At the r²SCAN level, InAlN2 [P3m1] (-0.75% uniaxial strain along [0001]) shows a mean transverse strain ε_trans of 0.199 %. According to PET-MAD-S 1.6 (machine-learned potential), SiGe [C2/m] (at 2 GPa) has a cell volume per atom of 20.9 Å3/atom. According to PBEsol, SnZnZr6 [#200] has a cell volume per atom of 20.8 Å3/atom. According to HSEsol, BeCaPH [#156] has a cell volume per atom of 13.2 Å3/atom. According to PET-OMat-S (machine-learned potential), ferrous pyrophosphate [#12] (remark: doubtful: it relaxed to a cell whose proportions differ from the given one's by over 8%) has a lowest zone-center optical phonon frequency (negative if imaginary) of 95.29 1/cm. At the HSE06+BSE level, ZrSrP2O8 [#164] shows an E_b (lowest direct exciton) of 0.956 eV, an energy of the lowest optically active exciton of 4.875 eV and an index of refraction n at a wavelength of 589 nm accounting for electron-hole attraction of 1.807. At the HSE06 level, CuLaS2 [#166] (remark: doubtful: it includes the strain energy of another functional's geometry) shows an enthalpy of formation of -1.58 eV per atom. According to CAM-B3LYP, Ba2OTe [#129] ([001], [100] shear strain component = +4.5%) has a calculated bandgap energy of 5.38 eV. In experiments on unstrained Ba2OTe (P4/nmm), the band gap is 2.93 eV (single crystal, optical absorption edge). At the HSE06 level, Ag4Ge2Te5S [#8] shows an enthalpy of formation of -0.16 eV per atom. According to HISS, Ca2ZnNi2 [C2/m] has a cell volume per atom of 19.4 Å3/atom. At the HSE06+D3(BJ) level, BaS2O6 [#146] (at the lattice parameters of CaS2O6) shows a calculated smallest direct gap of 7.594 eV. At the r²SCAN level, AlGaZr [#129] shows an intrinsic resistivity at 300 K of 26.1 μΩ-cm.